Computed values

[HSE06] GaPO4 (P2/c): calculated least direct gap = 6.65 eV, density = 3.39 g/cm³, energy above competing phases = 12 meV/atom [expt.: GaPO4 (P3121): band gap = 7.1 eV; GaPO4 (trigonal, P3121): density = 3.567 g/cm³]
[HSE06] TlGa3O6 (Pna21): calculated least direct gap = 2.69 eV, calculated band gap with spin-orbit coupling = 2.70 eV
[r2SCAN+rVV10] Li2CO3·H2O (P21/c): calculated least direct gap = 6.11 eV
[HSE06] ordered Sn0.25Ge0.25Si0.5 (I-42d): calculated least direct gap = 1.21 eV
[HSE06] NbMgLi5N4 (Pmmn): calculated least direct gap = 4.13 eV
[HSE06] CuV3O8 (P-1): calculated least direct gap = 2.58 eV
[HSE06] SnBa2 (Pnma): calculated least direct gap = 0.37 eV, calculated band gap with spin-orbit coupling = 0.37 eV
[HSE06] silicon carbide (Iba2): calculated least direct gap = 3.44 eV, density = 3.09 g/cm³ [expt.: SiC (3C, F-43m): smallest direct gap = 6.0 eV (298 K); SiC (P63mc): density = 3.217 g/cm³ (green abrasive grain, 99.5% SiC)]
[HSE06] MgGe3O7 (P-1): calculated least direct gap = 4.06 eV, calculated band gap with spin-orbit coupling = 3.99 eV
[HSEsol] BiSbClF7 (P-1): calculated least direct gap = 5.32 eV, calculated band gap with spin-orbit coupling = 4.89 eV, density = 3.77 g/cm³, energy above competing phases = -2 meV/atom
[HSE06] AlMg2Ac5Si2N10 (P21/m): calculated least direct gap = 1.96 eV, calculated band gap with spin-orbit coupling = 1.69 eV
[HSE06] Ac2Si2S7 (P-1): calculated least direct gap = 3.65 eV, calculated band gap with spin-orbit coupling = 3.57 eV, density = 4.59 g/cm³, energy above competing phases = 6 meV/atom
[r2SCAN+rVV10] PaNaO3 (R3c): calculated least direct gap = 3.55 eV
[HSE06] W2Ba3O9 (R-3c): calculated least direct gap = 5.07 eV, calculated band gap with spin-orbit coupling = 4.97 eV
[r2SCAN] Ga2Si2O7 (Fdd2): calculated least direct gap = 4.49 eV
[HSE06] Tl3InZr2O10 (P21/m): calculated least direct gap = 1.98 eV, calculated band gap with spin-orbit coupling = 1.73 eV
[HSE06] AcVO4 (P21/c): calculated least direct gap = 5.38 eV, calculated band gap with spin-orbit coupling = 5.28 eV
[HSE06+D3] HgCd2SeS2 (Cmc21): calculated least direct gap = 1.44 eV, calculated band gap with spin-orbit coupling = 1.39 eV, density = 6.13 g/cm³, energy above competing phases = 21 meV/atom
[HSE06] GaInAuAgO4 (P2/m): calculated least direct gap = 2.06 eV, calculated band gap with spin-orbit coupling = 1.37 eV, density = 8.58 g/cm³, energy above competing phases = 21 meV/atom
[HSE06] corundum-type cobalt(III) oxide: calculated least direct gap = 3.74 eV
[HSE06] Ir2Ga3Y3O12 (Ia-3d): calculated least direct gap = 3.16 eV, calculated band gap with spin-orbit coupling = 2.92 eV
[r2SCAN+rVV10] LaNaSe2 (I41/amd): calculated least direct gap = 2.38 eV
[r2SCAN+rVV10] MgLi2GeTe4 (I-42m): calculated least direct gap = 1.35 eV
[HSE06] Sr4As2O (I4/mmm): calculated least direct gap = 1.90 eV, calculated band gap with spin-orbit coupling = 1.74 eV